Computed values

| crystal | symmetry | system | method | remark | result | observed |
|---|---|---|---|---|---|---|
| NaBiSe2 | R-3m | - | vdW-DF-C09 | - | conduction-band effective mass 0.17 m_e | - |
| LaOF | R-3m | on the lattice of YOF | HSE06@PBE | - | calculated smallest direct gap 6.409 eV | - |
| KSnSb | P63mc | - | DFT (PBEsol) | - | calculated band gap Eg 0.30 eV | optical gap = 0.54 eV (from a Tauc plot for an indirect gap, at an unstated temperature, by diffuse reflectance) |
| HfWNb2N4 | P-6m2 | - | PET-MAD-S 1.6 (machine-learned potential) | - | Hill shear modulus 161.6 GPa; Hill Young's modulus EH 402.9 GPa; single-crystal elastic constant C11 493.7 GPa; single-crystal elastic constant C12 198.7 GPa; single-crystal elastic constant C13 117.5 GPa; single-crystal elastic constant C33 531.7 GPa | - |
| AlIrAgCu | P3m1 | - | DFT (PBEsol) | - | formation enthalpy -0.11 eV atom⁻¹ | - |
| B1 lanthanum phosphide | - | at 4 GPa | rSCAN | - | V/N 26.6 Å3/atom | LaP (Fm-3m) at ambient pressure: volume = 27.34 Å³/atom (diffraction) |
| reidite-type hafnium orthosilicate | - | - | DFT (PBE) | - | V/N 10.0 Å3/atom | HfSiO4 (I41/amd): volume = 10.73 Å³/atom (diffraction) |
| TiAgAl2 | P-6m2 | - | DFT (PBEsol) | doubtful | electron-phonon coupling constant λ 0.340 | - |
| AlB2-type magnesium diboride | - | - | DFT (PBEsol) | - | calculated density 2.681 g/cm³; mean NN distance 2.008 angstrom; length of lattice vector a 3.061 angstrom; unit-cell edge length c 3.506 angstrom; mean Mg-site bond distance (CN = 12) 2.489 angstrom | density = 2.63 g/cm³ (X-ray density), a = 3.086, c = 3.522 Å (hexagonal) |
| Si2GeSn | Pmm2 | biaxially strained by +2.25% in the (001) plane | DFT (PBEsol) | - | longest Ge bond length in the first coordination shell 2.612 angstrom; ε⊥ (normal to the (001) plane) -1.907 % | - |
| TiAg3 | I4/mmm | - | LAK | doubtful: it includes the strain energy of another functional's geometry | formation enthalpy 0.34 eV atom⁻¹ | - |
| Zn2SeS | P-4m2 | - | DFT (r2SCAN) | doubtful: it includes the strain energy of another functional's geometry | ΔH_mix relative to ZnSe (F-43m) and ZnS (F-43m) 10.12 meV atom⁻¹ | - |
| YScN2 | P3m1 | in the YAlN2 lattice | rSCAN | - | conduction-band effective mass 0.59 m_e | - |
| MgZnO2 | R3m | biaxially strained by -0.75% in the (0001) plane | PBEsol on HSE06 bands + spin-orbit coupling | - | isotropically averaged electron mobility μe at room temperature 189.6 cm2/V·s; average in-plane electron mobility at room temperature (strain plane) 184.8 cm2/V·s; electron mobility perpendicular to the strained plane at room temperature 199.2 cm2/V·s | - |
| potassium lanthanum sulfide | R-3m | - | PBEsol+D3(BJ) | - | V/N 26.9 Å3/atom | volume = 28.79 Å³/atom (300 K, diffraction) |
| B6Sb5As | Cm | - | DFT (PBEsol) | - | V/N 17.2 Å3/atom | - |
| wurtzite MgS | P63mc | - | DFT (PBEsol) | - | incompressibility 58 GPa | MgS (Fm-3m): bulk modulus = 78.9 GPa (powder, high-pressure equation of state) |
| AlB2-type niobium diboride | P6/mmm | -1% strain applied along the [0001] axis | MACE-MPA-0 (machine-learned potential) | without LO-TO splitting | ω_max(Γ) 748 cm^-1 | - |
| AgCuAl2 | P4/mmm | - | EAM (force field) | doubtful: it relaxed to a cell whose proportions differ from the given one's by over 8% | single-crystal elastic constant C44 51.38 GPa; νH 0.351; vL (polycrystal) 5.414 km/s; polycrystalline transverse sound velocity 2.592 km/s; θD from elastic constants 346.6 K | - |
| half-Heusler lithium zinc arsenide | F-43m | - | HSE06@PBE | - | calculated smallest direct gap 1.534 eV | band gap = 1.5 eV (direct) |
| In | I4/mmm | +3% shear strain between [001] and [100] | DFT (PBEsol) | - | mean NN distance 3.246 angstrom | - |
| InAl2PAs2 | I-4m2 | - | PET-OMat-S (machine-learned potential) | - | formation enthalpy -0.42 eV atom⁻¹ | - |
| wulfenite (lead(II) molybdate) | - | - | PET-OMAD-S (machine-learned potential) | - | single-crystal elastic constant C44 23.86 GPa; highest Gamma-point phonon wavenumber of the calculated cell 847.8 cm^-1; νH 0.342; vL (polycrystal) 3.857 km/s; polycrystalline transverse sound velocity 1.891 km/s; θD from elastic constants 257.9 K | C44 = 26.4 GPa (single crystal, 293 K), Poisson's ratio = 0.35, longitudinal speed of sound = 3630 m/s, transverse speed of sound = 1.876 km/s (298 K, Hill average from single-crystal elastic constants, ultrasonic pulse), Debye temperature = 190 K (scheelite, from elastic constants) |
| chalcopyrite AgGaS2 | I-42d | - | GLLB-SC | - | calculated smallest direct gap 2.229 eV | band gap = 2.55 eV (chalcopyrite) |
| half-Heusler ScPdSb | - | - | DFT (LDA) | - | V/N 20.1 Å3/atom | - |
| rock-salt cesium hydride | - | - | DFT (PBE) | - | Hill shear modulus 6.89 GPa; Hill Young's modulus EH 16.55 GPa; single-crystal elastic constant C11 21.22 GPa; single-crystal elastic constant C12 3.21 GPa; single-crystal elastic constant C44 5.75 GPa | - |
| NaScSe2 | R-3m | - | DFT (PBEsol) | - | V/N 22.5 Å3/atom | - |
| hexagonal WC | P-6m2 | - | DFT (PBEsol) | without LO-TO splitting | ω_max(Γ) 620 cm^-1 | - |
| 2H-tin(IV) sulfide | - | -2.25% strain applied along the [1-100] axis | HSE06@PBE | doubtful: the step to a band edge, which was taken from another method's bands, may not hold here | calculated band gap Eg 1.93 eV | unstrained SnS2 (hexagonal, P-3m1): band gap = 2.22 eV (300 K) |
| α-tantalum hemicarbide | - | biaxially strained by -2.4% in the (0001) plane | DFT (r2SCAN) | - | V/N 13.3 Å3/atom | unstrained Ta2C (P-3m1): volume = 13.77 Å³/atom (293 K, diffraction) |
| zinc telluride | - | biaxially strained by +0.8% in the (001) plane | DFT (PBEsol) | - | polycrystalline transverse sound velocity 2.053 km/s; θD from elastic constants 224.4 K | unstrained ZnTe (zincblende, F-43m): Debye temperature = 223 K (from elastic constants, low-temperature limit) |
| brucite MgH2O2 | - | +1% strain applied along the [11-20] axis | GW (G0W0 from PBE) | - | calculated band gap Eg 7.40 eV | - |